Simulation summary

Within DFT (PBE), Si4Ge3C [P-43m] (+3% biaxial strain in the (001) plane) is found to have a total DOS at the Fermi energy of 0.058 states/eV per atom.
Within r2SCAN+D3(BJ), ordered WNbSe3.5Te0.5 [Pm, monoclinic] (under biaxial strain of -3% in the (001) plane) is found to have a calculated bandgap energy of 0.00 eV.
Ga4AlP5 [R3m] (-1.5% biaxial strain in the (0001) plane) was studied in DFT-LDA, where its calculated bandgap energy equals 1.23 eV.
MnO [C2/m, monoclinic] was studied in DFT (PBE), where its avg. 1NN shell distance (Mn site) equals 2.072 Å.
Within DFT (PBEsol), MnCo3 [P4/mmm, tetragonal] is found to have a lattice parameter a of 2.781 Å, a unit-cell parameter c of 5.712 Å, a crystal density of 8.713 g/cc, an average distance from each atom to its closest neighbor of 2.421 Å, a shortest Co nearest-neighbour distance of 2.412 Å and a longest Co bond length in the first coordination shell of 2.448 Å.
Within MACE-MPA-0 (machine-learned potential), NaBi3 [Pm-3m, cubic] is found to have a heat of formation of -0.15 eV/atom.
TaMo3Se8 [Imm2] was studied in PBE+D3(BJ), where its longest Ta bond length in the first coordination shell equals 2.567 Å.
Within DFT (PBEsol), Al is found to have a c44 of 38.52 GPa, a Poisson's ratio (Hill) of 0.318, a v_L (polycrystal) of 6.831 km s⁻¹, a polycrystalline shear wave velocity of 3.527 km s⁻¹ and a Debye temperature from elastic wave velocities of 464.4 K. When it is measured, the C44 is 28 GPa (fcc), the Poisson's ratio is 0.33 (>99.5% pure), the longitudinal speed of sound is 6.32 km/s (at 5 MHz), the transverse speed of sound is 3040 m/s (298 K, rolled) and the Debye temperature is 398 K (calorimetric, fitted to heat capacity curve).
Within DFT (PBEsol), Sr2SnZrO6 [Pmm2, orthorhombic] (at a pressure of 4 GPa) is found to have an electron band mass of 0.33 m₀.
Within HSE06 hybrid DFT, ordered Cs0.5Rb0.5GeCl3 [Pm, monoclinic] is found to have a calculated minimum vertical band gap of 4.673 eV.
Mn2PdZn [P4/mmm, tetragonal] was studied in LDA (VWN) (remark: not the ground state), where its electronic density of states near the Fermi level (within about 0.2 eV) equals 0.669 states/eV per atom, its average Fermi velocity equals 4.076 10⁵ m/s, its spin polarization near the Fermi level equals -39.61 % and its maximum site-projected spin moment equals 3.540 μB.
Mn2CoNiGe2 [P-6m2, hexagonal] (under biaxial strain of -1.5% in the (0001) plane) was studied in rev-vdW-DF2, where its electronic density of states near the Fermi level (within about 0.2 eV) equals 0.781 states/eV per atom, its spin polarization near the Fermi level equals -21.23 %, its maximum site-projected spin moment equals 2.531 μB, its strain energy equals 7.351 meV atom⁻¹ and its mean in-plane normal stress in the tension-positive convention equals -6.237 GPa.
PbCl2 [P42/mnm] was studied in GW (G₀W₀@LDA), where its calculated bandgap energy equals 4.65 eV. Experimentally, PbCl2 (orthorhombic, Pnma) has a band gap of 4.86 eV (5 K, from n=1 and n=2 excitons, assumed hydrogenic, exciton series).
BaMn2As2 [I4/mmm, tetragonal] (under biaxial strain of -0.5% in the (001) plane) was studied in DFT (PBEsol), where its maximum site-projected spin moment equals 3.180 μB, its strain energy equals 0.378 meV atom⁻¹ and its mean in-plane normal stress in the tension-positive convention equals -0.489 GPa. As measured, unstrained BaMn2As2 (tetragonal ThCr2Si2-type, I4/mmm) has an ordered moment of 3.88 μB (for Mn, 10 K, neutron powder diffraction).
In2B2SbP3 [Fmm2, orthorhombic] was studied in PET-OMat-S (machine-learned potential), where its arithmetic mean of the Voigt and Reuss shear moduli equals 20.51 GPa, its aggregate Young's modulus Y (VRH) equals 56.19 GPa, its Poisson's ratio (Hill) equals 0.370, its v_L (polycrystal) equals 4.524 km s⁻¹, its polycrystalline shear wave velocity equals 2.054 km s⁻¹ and its Debye temperature from elastic wave velocities equals 254.4 K.
Within DFT-LDA, Ni3Cu3Sn2 [Pmm2, orthorhombic] (remark: doubtful: it includes the strain energy of another functional's geometry) is found to have a heat of formation of -0.12 eV/atom.
ordered Mg0.5Zn1.5CuO3 [R3, rhombohedral] was studied in DFT (PBEsol), where its net magnetic moment μ equals 0.17 μ_B/atom.
δ3-MoN (under biaxial strain of -2% in the (0001) plane) was studied in BLYP, where its electronic density of states near the Fermi level (within about 0.4 eV) equals 0.429 states/eV per atom.
Within SevenNet-0 (machine-learned potential), HfGeO4 [Cmmm, orthorhombic] is found to have a B_0 of 206 GPa. As measured, HfGeO4 (I41/a) has a bulk modulus of 242 GPa.
ordered In0.5Ga0.5S0.25Se0.75 [P3m1, trigonal] (under biaxial strain of -0.5% in the (0001) plane) was studied in DFT-LDA, where its volume equals 25.0 Å^3/atom.
Within PBE+U, CsK2V2F9 [P6_3/mmc, hexagonal] is found to have a heat of formation of -3.17 eV/atom.
Within DFT (PBEsol), ordered W0.25Mo0.75N [Fmm2, orthorhombic] (-0.8% uniaxial strain parallel to [010]) is found to have a longest Mo bond length in the first coordination shell of 2.190 Å and a mean transverse strain ε_trans of 0.183 %.
Within PBE+D3, ordered MgS0.5Se0.25Te0.25 [P3m1, trigonal] (remark: doubtful: it includes the strain energy of another functional's geometry) is found to have a heat of formation of -1.26 eV/atom.
TaW2Nb2 [I4/mmm, tetragonal] was studied in DFT-LDA, where its volume equals 16.5 Å^3/atom.